- WMoO₆ in P4/nmm, No. 129, at a pressure of 5 GPa: DFT (PBE) V/N 13.9 Å3/atom
- AlGaAs₂ in Pmn2₁, No. 31: PET-MAD-S 1.6+D3(BJ) (machine-learned potential) V/N 22.5 Å3/atom
- Cu3Au-type SnNi₃: MACE-MPA-0 (machine-learned potential) V/N 12.9 Å3/atom; vs measured: volume 13.03 Å³/atom (diffraction)
- Zn₅HgS₃Te₃ in P3m1, No. 156: PET-MAD-S 1.6 (machine-learned potential) V/N 25.1 Å3/atom
- Zn6SSe5 in P3m1: PET-MAD-S 1.6 (machine-learned potential) V/N 22.2 Å3/atom
- YH₃ in Fm-3m, No. 225, (001)-plane biaxial strain: -2.4%: r2SCAN meta-GGA V/N 8.6 Å3/atom; vs measured: unstrained YH3 (P-3c1): volume 9.57 Å³/atom (diffraction)
- chalcopyrite MgSiN₂: SevenNet-0 (machine-learned potential) V/N 10.8 Å3/atom
- Hg₃S₂Se in Imm2, No. 44: Stillinger-Weber (force field) V/N 26.1 Å3/atom
- Mn₃Pt₅SnSb in R-3m, No. 166: DFT (PBE) V/N 16.7 Å3/atom
- GeSi2N4 in Pm: DFT (PBE) V/N 11.4 Å3/atom
- Rb₃MgCo₂F₉ in P4/mmm, No. 123: PBE+U V/N 14.4 Å3/atom
- Nb₄V₂C₃N₃ in P3m1, No. 156: DFT (PBEsol) V/N 10.1 Å3/atom
- fluorite-type PtSn₂ in Fm-3m, No. 225: DFT (PBE) V/N 23.4 Å3/atom; vs measured: volume 22.19 Å³/atom (diffraction)
- Cd5Al3 in Amm2: DFT (PBEsol) V/N 20.0 Å3/atom
- Pb2ZrTiO6 in P4mm, -3.6% biaxial strain in the (100) plane: CHGNet 0.3.0 (machine-learned potential) V/N 14.0 Å3/atom
- WSe₂ in P4₂/mnm, No. 136: WC V/N 21.0 Å3/atom; vs measured: WSe2 (P63/mmc): volume 20.26 Å³/atom (diffraction)
- WTiSi2 in Pmm2, +1% biaxial strain in the (001) plane: PET-MAD-S 1.6 (machine-learned potential) V/N 14.6 Å3/atom
- hexagonal Na₃Bi in P6₃/mmc, No. 194: LAK V/N 31.6 Å3/atom
- SnPbSi₂Ge₄ in I-4, No. 82: DFT (PBE) V/N 26.2 Å3/atom
- Fe₂SSe in P4mm, No. 99: DFT-LDA (remark: doubtful) V/N 16.3 Å3/atom
- Fe2Pt3Ni3 in Cmmm, at 20 GPa: DFT (PBE) V/N 12.2 Å3/atom
- MnFeCo2 in Imm2, -1.2% biaxial strain in the (001) plane: MEAM (force field) V/N 11.3 Å3/atom
- In₂S₂Te in I4/mmm, No. 139: PET-MAD-S 1.6 (machine-learned potential) V/N 24.2 Å3/atom
- Mg2SnTiO6 in P4/mmm: DFT (PBEsol) V/N 11.9 Å3/atom